Computed values

At the WC level, Pt₇Ag (space group Fm3̄m) shows a computed band gap E_g of 0.00 eV. At the PBEsol level, V₃W₅ (space group Im3̄m) (biaxially strained by +1.5% in the (110) plane, cell otherwise fixed) shows a computed band gap E_g of 0.00 eV. At the HSE06 level, Cu₃TaSe₄ (copper tantalum selenide) (space group P4̄3m) (lattice parameters set to Cu₃AsSe₄ values) shows a computed band gap E_g of 1.19 eV. Measurements on unstrained Cu3TaSe4 (sulvanite, P-43m) find a band gap of 2.35 eV. At the HSE06 level, Al₃P₂As (space group C222) (external pressure of 4.5 GPa) shows a computed band gap E_g of 1.94 eV. At the PBEsol level, MnFeNi₁₀ (space group C2/m) shows a computed band gap E_g of 0.00 eV. At the HSE06 level, monoclinic barium bismuthate (space group C2/m) (+1% (001) biaxial strain) shows a computed band gap E_g of 0.66 eV. According to HISS, ZrGaSi (space group P6̄m2) has a computed band gap E_g of 0.00 eV. At the HSE06 level, Hf₂Ni₂Sn (space group Cmmm) shows a computed band gap E_g of 0.00 eV. According to HSE06, NaAsTe₂ (space group R3̄m) has a computed band gap E_g of 1.23 eV. At the HSE06 level, LaCuS₂ (space group Pmma) shows a computed band gap E_g of 1.02 eV. At the HSE12s level, rhombohedral LaGaO3 (space group R-3c) (+3.6% biaxial strain in the (0001) plane, other dimensions held) shows a computed band gap E_g of 4.91 eV. When unstrained LaGaO3 (orthorhombic perovskite, Pnma) is measured, the band gap is 4.4 eV. At the HSE12s level, Ba₂Sr₃LaCa₆ (space group I4mm) shows a computed band gap E_g of 0.00 eV. According to HSE06, InBr₂I (space group P6₃/mmc) (lattice parameters set to GaBr₂I values) has a computed band gap E_g of 1.19 eV. At the HSE06 level, inverse Heusler Mn₂FeGa (space group F4̄3m) (-3% (001) biaxial strain) shows a computed band gap E_g of 0.00 eV. At the B3LYP level, GaAl2PSb2 (space group P3m1) (+1.2% biaxial strain in the (0001) plane) shows a computed band gap E_g of 0.00 eV. According to HSE06, Mg3PBr3 (space group Pm-3m) has a computed band gap E_g of 2.28 eV. According to r2SCAN, SrMgGa₃ (space group I4̄m2) (lattice parameters set to SrMgAl₃ values) has a computed band gap E_g of 0.00 eV. At the PBEsol level, LiNbO3-type zinc metastannate (space group R3c) (uniaxial [11̄00] strain of +1.5%) shows a computed band gap E_g of 1.19 eV. Measurements on unstrained ZnSnO3 (R3c) find a band gap of 3.4 eV. At the LDA level, LaH₂I (space group R3̄m) shows a computed band gap E_g of 2.00 eV. According to DD-RSH-CAM, Ga₂Al₃As₅ (space group Cm) has a computed band gap E_g of 2.00 eV. According to revTPSS, Cd₃ZnSe₄ (space group I4̄2m) has a computed band gap E_g of 0.87 eV. At the r2SCAN level, Cd₄SO₃ (space group P4̄3m) (remark: doubtful: the gap is so narrow that the bands may be crossed or inverted) shows a computed band gap E_g of 0.08 eV. At the optB88-vdW level, Zr₄TiCu (space group P4/mmm) shows a computed band gap E_g of 0.00 eV. At the HISS level, Cd₅Se₄Te (space group R3̄m) shows a computed band gap E_g of 0.00 eV. Experiment gives CdSe0.8Te0.2 (alloy, P63mc) a band gap of 1.56 eV (film, optical absorption).